Simulation summary

* Ca3Ag4Al7(100) surface in #12: r2SCAN specific surface energy 0.92 J m⁻²
* Ba3Sc4O9 in #148: HSE06 calculated band-gap energy 5.20 eV
* Tl2MoF6 in P-3m1: r2SCAN+U average volume per atom 16.7 A^3/atom
* Cr4GeSe8 in #216: r2SCAN, at 300 K with vibrations vibrationally corrected r²SCAN volume at room temperature 22.44 A^3/atom
* ferroelectric LiNbO3 in R3c, temperature: 300, grain: 50, mass of: Li, mass: 1.0: Boltzmann equation in r2SCAN, with Li's mass set to 1 relative coherence contribution to the lattice thermal conductivity at room temperature (BTE, r2SCAN, one element's mass changed) 4.94 %, 4-phonon to total scattering rate ratio τ_4ph⁻¹/τ_tot⁻¹ for heat-carrying modes with one element's mass rescaled (phonon BTE, r2SCAN, 300 K) 5.7 %, phonon mean free path at 50% cumulative lattice thermal conductivity at room temperature (BTE, r2SCAN, one element's mass changed) 30.3 nm, r2SCAN phonon thermal conductivity in the a direction at room temperature from Boltzmann transport theory with one element's mass artificially altered 7.56 W m-1 K-1, κ_l,b (300 K, BTE, r2SCAN, mass substitution on one element) 7.56 W m-1 K-1, phonon thermal conductivity in the c direction at room temperature from the BTE with r2SCAN force constants and one element assigned a different mass 8.66 W m-1 K-1
* α-BiTaO4: a calculation of effective masses (r2SCAN on HSE06's structure, without spin-orbit coupling) electron density-of-states effective mass 1.83 m₀, hole density-of-states effective mass 3.45 m₀, average hole effective mass 3.20 m₀, minimum energy separation to the next conduction band for states near the CBM 0.20 eV, electron effective mass in the lightest direction 0.88 m₀, maximum directional electron effective mass 2.72 m₀
* Zr2PbC in P63/mmc: the bands' velocities (r2SCAN, with PBEsol's spin-orbit correction) ħω_p (r2SCAN, incl. any SOC correction) 4.68 eV
* ScVO3 in Ibca, temperature: 300: Boltzmann equation in PET-OMat, on a structure that the potential relaxed and DFT didn't (remark: without scattering by spins) lattice thermal conductivity along the b axis at room temperature from the Boltzmann transport equation with a machine-learning potential 10.91 W m-1 K-1, phonon thermal conductivity along the c axis at room temperature from the BTE with an ML potential 10.57 W m-1 K-1
* Sm2Si2O7(10-1) surface in #14: r2SCAN specific surface energy 0.78 J m⁻²
* Ti5NbMn4(001) surface in #123: r2SCAN specific surface energy 1.82 J m⁻²
* Ba2Pd3Sb4 in I4/mmm: r2SCAN average volume per atom 27.0 A^3/atom
* Cd2Sn2SbP3 in #5: AMSET without the carriers' screening of phonons (r2SCAN's bands fitted to HSE06's, with spin-orbit coupling) AMSET-calculated mobility at 600 K for a hole concentration of 10¹⁹ cm⁻³ 57 cm²/(V s)
* In2TeS2 in I41md: r2SCAN+rVV10 magnetic moment per atom 0.00 μB/atom
* Ti3MoNi in #160: r2SCAN, for the best-conducting or the mean polarisation (remark: above a zero of ε1 at 0.22 eV that is too damped to count) energy of the lowest-lying plasmon mode for the most conducting or the mean polarization 15.46 eV
* La4Bi3 in I-43d: r2SCAN+rVV10 max. atomic moment 0.29 Bohr magnetons, volume magnetization μ_0M 0.13 T, magnitude of the spin polarisation P at the Fermi energy 13 %, energy gain of the FM state over the most stable alternative spin configuration 12 meV per magnetic atom
* Rb2Pt(CN)4 in #74: HSE06 formation energy per atom -0.22 eV/atom
* NiRh3 in #194: r2SCAN calculated band-gap energy 0.00 eV
* Sr3Fe2O5 in #71: a learned potential, harmonic, on a structure that the potential relaxed and DFT didn't minimum optical mode frequency at Γ from a machine-learning force field (MLFF, imaginary modes negative) 84 1/cm, highest zone-centre mode wavenumber from an ML force field neglecting LO/TO splitting 551 1/cm, minimum phonon frequency over cell-doubling q-points with a machine-learned interatomic potential (negative values denote imaginary frequencies) 44 1/cm, frequency of the most unstable phonon mode with a machine-learned interatomic potential (negative, or 0 if all modes are stable) 0 1/cm, maximum phonon frequency (machine-learning potential) 645 1/cm, MLIP-predicted mean phonon wavenumber 266 1/cm
* YTa2N4 in #62: r2SCAN shear modulus 142 GPa, Young's modulus (Y) 356 GPa
* Ru2Al3 in #139: r2SCAN compression modulus 195 GPa
* BiInTe(10-10) surface in #164: r2SCAN (remark: perhaps lowered by a distortion) specific surface energy 0.42 J m⁻²
* zinc-blende ZnS in F-43m: r2SCAN high-frequency dielectric constant ε_∞ (r2SCAN) 5.43 [lab value: electronic permittivity 5.13]
* MgSb2Te4 in #166: AMSET without the carriers' screening of phonons (r2SCAN's bands fitted to HSE06's, with spin-orbit coupling) polar optical phonon (POP) fraction of intrinsic electron scattering at 900 K 93 %, AMSET n-type PF_best/PF_worst at 900 K and the optimal doping for the best axis 1.1, maximum n-type power factor along the best axis at 900 K (AMSET) 46.2 μW/(cm K²), electrical conductivity at an electron concentration of 10¹⁹ cm⁻³ and 900 K (AMSET) 64 S/cm, electron mobility at n = 10¹⁹ cm⁻³ and 900 K (AMSET) 36 cm²/(V s)
* GePN3 in #9: HSE06 formation energy per atom -0.21 eV/atom
* La3Ni3Zn in #63: r2SCAN calculated band-gap energy 0.00 eV
* Co2Si3 in #54: r2SCAN v_F (rms) 3.35 10⁵ m/s, plasma frequency ω_p along a 2.82 eV, unscreened plasma frequency along b 4.11 eV, ħω_p,c 2.71 eV
* Hg2CdTe2Se in #36: Boltzmann equation in r2SCAN+rVV10 r2SCAN BTE mode-averaged phonon linewidth normalized by frequency at room temperature 8.10 %
* Ba2LaPt in #129: r2SCAN mass per unit volume 5.49 g/cm3, formation energy ΔE_cp relative to the most competing phases 4 meV per atom, cohesive energy (E_coh) 4.05 eV/atom, total density of states (TDOS) at E_F 0.55 per eV per atom
* TiV2O4 in #65, temperature: 300: r2SCAN+U (remark: without scattering by spins) r2SCAN+U Boltzmann-transport lattice thermal conductivity κ_l along the highest-κ direction at room temperature 19.52 W m-1 K-1, κ_l,avg (300 K, isotopically pure, BTE, r²SCAN+U) 12.51 W m-1 K-1, lattice thermal conductivity along the a axis at room temperature from the Boltzmann transport equation with r2SCAN+U 9.68 W m-1 K-1, r2SCAN+U phonon thermal conductivity in the b direction at room temperature from the Boltzmann transport equation 8.21 W m-1 K-1, lattice thermal conductivity along the c axis at room temperature (BTE, r2SCAN+U) 19.52 W m-1 K-1
* Zr3SnO in Cmcm: the Boltzmann equation for a metal (on r2SCAN's electron-phonon coupling, with PBEsol's spin-orbit correction) electronic mean free path ℓ at room temperature from r²SCAN, with any spin–orbit coupling correction included 2.8 nm, phonon-limited electrical resistivity at room temperature (r2SCAN, including any spin-orbit correction) 76.80 micro-ohm cm, r2SCAN square-wire resistivity ρ (w = 8 nm, T = 300 K, any SOC correction included) 78.1 micro-ohm cm, Drude relaxation time at room temperature 6.7 fs, ρ_max/ρ_min over directions (r2SCAN, SOC-corrected where applicable) 1.98, r2SCAN electron-phonon resistivity at room temperature in the lowest-resistivity direction, including any SOC correction 63.99 micro-ohm cm
* Ho2Ni12Ge7 in P-6: r2SCAN (remark: 4f moments left out) magnetic moment per atom 0.00 μB/atom
* Li3SbS4 in #31: DD-RSH-CAM with spin-orbit coupling calculated DD-RSH-CAM minimum direct gap minus fundamental gap 0.04 eV